{"formula": "3R-tungsten disulfide", "sg": "R3m", "case": "isolated sheet, 5 layers", "xc": "DFT (LDA)", "remark": "doubtful", "ionization potential (IP) [eV]": 4.87, "expt.": "WS2 (R3m): ionisation energy = 5.74 eV (film, 1 layer)"}
{"formula": "LiNbO2", "sg": "P63/mmc", "case": "(11-20) surface, 7.3 Å film", "xc": "DFT (LDA)", "ionization potential (IP) [eV]": 3.37}
{"formula": "B2NP", "sg": "P3m1", "case": "(11-20) surface, 4.3 Å film", "xc": "DFT (PBE)", "ionization potential (IP) [eV]": 5.41}
{"formula": "GeTe (germanium telluride)", "case": "isolated sheet", "xc": "DFT (PBEsol)", "ionization potential (IP) [eV]": 4.17}
{"formula": "4H-gallium selenide", "case": "isolated sheet, 3 layers", "xc": "PBE0@PBE", "ionization potential (IP) [eV]": 6.01, "expt.": "GaSe (phase not stated): ionisation energy = 5.4 eV"}
{"formula": "Sb2Te3", "sg": "Pnma", "case": "sheet, 2 layers", "xc": "HSE03", "ionization potential (IP) [eV]": 4.79}
{"formula": "InGaSe2", "sg": "R3m", "case": "sheet, 4 layers", "xc": "HSE06@PBE", "remark": "doubtful", "ionization potential (IP) [eV]": 5.86}
{"formula": "rutile-type zirconium dioxide", "case": "(100) surface plane, 12.3 Å film", "xc": "HSE06@PBE", "ionization potential (IP) [eV]": 8.75}
{"formula": "SbBr3 (antimony tribromide)", "sg": "C2/m", "case": "isolated sheet, 1 layer", "xc": "hybrid DFT (HSE06)", "ionization potential (IP) [eV]": 7.25}
{"formula": "TaReS4", "sg": "Pm", "case": "sheet, 3 layers", "xc": "optB86b-vdW", "remark": "doubtful", "ionization potential (IP) [eV]": 5.41}
{"formula": "wurtzite GaAs", "sg": "P63mc", "case": "(10-10) surface, 10.6 Å film", "xc": "PBE+D3", "ionization potential (IP) [eV]": 4.93, "expt.": "GaAs (F-43m): ionisation energy = 5.56 eV"}
{"formula": "ordered W0.5Mo0.5Se2", "sg": "C2/m", "case": "isolated sheet, 2 layers", "xc": "PBE+D3(BJ)", "ionization potential (IP) [eV]": 4.99}
{"formula": "Mn1 Pt1 S3 Se1", "case": "isolated sheet", "xc": "DFT (PBE)", "remark": "doubtful", "ionization potential (IP) [eV]": 6.10}
{"formula": "rutile titanium dioxide", "sg": "P4_2/mnm", "case": "(100) surface plane, 4.6 Å film", "xc": "DFT (r2SCAN)", "ionization potential (IP) [eV]": 8.33, "expt.": "TiO2 (P42/mnm): ionisation energy = 7.57 eV (single crystal, (001) face, UPS work function plus XPS valence-band edge)"}
{"formula": "ordered Sn0.25Si0.75", "sg": "R3m", "case": "(11-20) surface plane, 6.1 Å film, hydrogen-capped", "xc": "DFT (LDA)", "ionization potential (IP) [eV]": 4.96}
{"formula": "Hf3ZrN4Cl4", "sg": "Cm", "case": "sheet, 1 layer", "xc": "PBE+D3(BJ)", "ionization potential (IP) [eV]": 6.66}
{"formula": "SnGe3", "sg": "P3m1", "case": "(11-20) surface, 8.3 Å film, hydrogen-capped", "xc": "DFT (r2SCAN)", "ionization potential (IP) [eV]": 4.78}
{"formula": "wurtzite copper(I) chloride", "case": "(11-20) surface plane, 3.7 Å film", "xc": "hybrid DFT (HSE06)", "ionization potential (IP) [eV]": 5.96}
{"formula": "Sb1 Sc1 Te3", "case": "isolated sheet", "xc": "DFT (LDA)", "ionization potential (IP) [eV]": 5.44}
{"formula": "MgSiSb2", "sg": "Pna21", "case": "(010) surface, 13.5 Å film", "xc": "DFT (r2SCAN)", "ionization potential (IP) [eV]": 5.11}
{"formula": "CaF2 (calcium fluoride)", "case": "(111)-oriented film, about 9 Å thick", "xc": "DFT (PBEsol)", "ionization potential (IP) [eV]": 8.05}
{"formula": "ordered Ga0.5Al0.5N", "sg": "P3m1", "case": "(11-20) surface plane, 6.3 Å film", "xc": "HSE06@PBE", "ionization potential (IP) [eV]": 6.74}
{"formula": "BN (boron nitride)", "sg": "F-43m", "case": "(110) surface plane, 3.8 Å film", "xc": "DFT (r2SCAN)", "ionization potential (IP) [eV]": 6.45}
{"formula": "SnS2 (tin disulfide)", "sg": "I-42d", "case": "(110) surface plane, 9.5 Å film", "xc": "DFT (LDA)", "ionization potential (IP) [eV]": 6.40, "expt.": "SnS2 (P-3m1): ionisation energy = 6.44 eV (single crystal, 300 K, slight surface contamination, possible band bending, XPS)"}
{"formula": "chalcopyrite magnesium germanium arsenide", "case": "(110) surface plane, 10.6 Å film", "xc": "hybrid DFT (HSE06)", "ionization potential (IP) [eV]": 5.64}
{"formula": "Al2 N1 P1", "sg": "P3m1", "case": "(11-20) surface plane, 3.5 Å film", "xc": "DFT (PBEsol)", "ionization potential (IP) [eV]": 5.76}
{"formula": "Pb2SSe", "sg": "R-3m", "case": "(11-20) surface, 4.2 Å film", "xc": "DFT (PBEsol)", "ionization potential (IP) [eV]": 4.83}
{"formula": "ordered Sc0.5In0.5N", "sg": "C2/m", "case": "(100) surface plane, 13.7 Å film", "xc": "DFT (PBE)", "ionization potential (IP) [eV]": 4.16}
{"formula": "CdO (cadmium oxide)", "sg": "F-43m", "case": "(110) surface plane, 7.3 Å film", "xc": "RPBE+D3", "ionization potential (IP) [eV]": 5.56}
{"formula": "ordered InTe0.5Se0.5", "case": "isolated sheet", "xc": "DFT (PBEsol)", "remark": "doubtful", "ionization potential (IP) [eV]": 5.30}
{"formula": "Al2S3 (aluminium sulfide)", "sg": "R-3c", "case": "(0001) surface plane, 8.2 Å film", "xc": "optB86b-vdW", "ionization potential (IP) [eV]": 7.16}
{"formula": "ordered MoS1.5Se0.5", "sg": "C2/m", "case": "isolated sheet, 1 layer", "xc": "PBE+D3(BJ)", "remark": "doubtful", "ionization potential (IP) [eV]": 5.52}